According to HSE06@PBE, chalcopyrite AgGaS2 in I-42d (started as I-42d) has a calculated energy band gap of 2.02 eV. Experimentally, it has a band gap of 2.73 eV (chalcopyrite, 300 K).

According to GW (G₀W₀@PBEsol), 3C-aluminum nitride has a calculated energy band gap of 4.76 eV. Experimentally, AlN (F-43m) has a band gap of 5.4 eV (zincblende, 0 K).

At the GW (G₀W₀@PBE) level, WMoSe3Te in P3m1 (remark: doubtful) shows a calculated energy band gap of 1.00 eV.

According to HSE06@PBE, Tl2Cs2I3Cl3 in R3m (ε_biax = -1% in the (0001) plane) has a calculated energy band gap of 0.99 eV.

According to PBE+rVV10L, tin carbide (SnC) in P63mc has a calculated energy band gap of 0.87 eV.

At the GW (G₀W₀@PBE) level, BaTiO3 in Amm2 (+2% biaxial strain in the (010) plane, other dimensions held) shows a calculated energy band gap of 3.85 eV. In experiments on unstrained BaTiO3 (P4mm), the band gap is 3.25 eV.

At the PBE level, BiCoZr in F-43m (+4.5% equibiaxial strain in (110), other strain components zero) shows a calculated energy band gap of 0.82 eV.

According to PBE0@PBE, ZrAl2O5 in Cmcm (sheared by +2.25% between the [100] and [001] axes) has a calculated energy band gap of 7.50 eV.

According to HSE06+SOC, 1T-platinum ditelluride has a calculated energy band gap of 0.00 eV. Measurements on PtTe2 (1T monolayer, P-3m1) find a band gap of 0.51 eV (monolayer, film, scanning tunneling spectroscopy).

According to LDA, GaAlN2 in P3m1 has a calculated energy band gap of 2.78 eV.

According to HSE06@PBE, NbTaSb2O10 in Pm (ε_biax = +2.4% in the (001) plane) has a calculated energy band gap of 2.14 eV.

According to HSE06, Zn4RbAs3 in P4/mmm has a calculated energy band gap of 0.72 eV. Experiment gives Zn4RbAs3 (P4/mmm) a band gap of 0.58 eV (polycrystal, Arrhenius fit of intrinsic resistivity above 595 K).